| Formula | Symmetry | System | Method | Remark | Result | experimental value |
|---|---|---|---|---|---|---|
| MgAl2GeAs4 | No. 82 | - | r2SCANh | - | computed min. direct gap 1.54 eV; computed E_gap with SO coupling 1.31 eV; ρ 3.97 g/cm3; energy relative to competing phases 32 meV/atom | - |
| Ag2CdTiS4 (010) | No. 31 | - | r2SCAN+rVV10 | - | ionization energy 6.02 eV | - |
| Ba2BiTe | No. 12 | - | r2SCAN+rVV10 | - | atomic volume 44.3 Å3/atom | - |
| NiNb2O6 | P21/c | (100) surface | r2SCAN+U | - | surface formation energy 1.12 J/m² | - |
| gallium(III) sulfide | No. 166 | - | rev-vdW-DF2 | - | ΔEf -0.58 eV per atom | Ga2S3 (Cc): formation enthalpy = -516 kJ/mol (298 K, thermochemical tables) |
| CsSnBi (112) | No. 36 | - | DFT (r2SCAN) | - | surface formation energy 0.16 J/m² | - |
| RbHf6(CN2)2F21 | No. 12 | - | r2SCANh | - | static relative permittivity 7.7 | - |
| CuScSe2 | No. 164 | - | r2SCAN+rVV10 | - | atomic volume 21.0 Å3/atom | - |
| Gd3BiTi4O14 | No. 4 | temperature: 300 | Boltzmann equation in r2SCAN+U | without scattering by spins | average lattice thermal conductivity at 300 K (r2SCAN+U) 2.62 W/mK; lowest directional κL at 300 K (r2SCAN+U, phonon BTE) 1.94 W/mK; ratio of κph along the most conductive direction to that along the least conductive (300 K, Boltzmann equation, r²SCAN+U) 1.63 | - |
| CdZnAsI | Pna21 | - | r2SCAN+rVV10 | - | ρ 5.25 g/cm3; energy relative to competing phases 24 meV/atom; cohesive energy of the solid 2.24 eV per atom | - |
| Cu2HgSiTe4 | No. 31 | - | DFT (r2SCAN) | - | computed Eg 0.41 eV | - |
| HfMoN | P4/nmm | - | DFT (r2SCAN) | - | atomic volume 13.1 Å3/atom | - |